Simulation summary

Ag (metallic silver) (Im-3m), at 10 gigapascals / PBEsol / volume 15.6 Å³/atom [experimental value: Ag (Fm-3m) at ambient pressure: volume 17.05 Å³/atom (293 K, diffraction)]
BeKP (P6<sub>3</sub>/mmc) / r²SCAN / volume 20.8 Å³/atom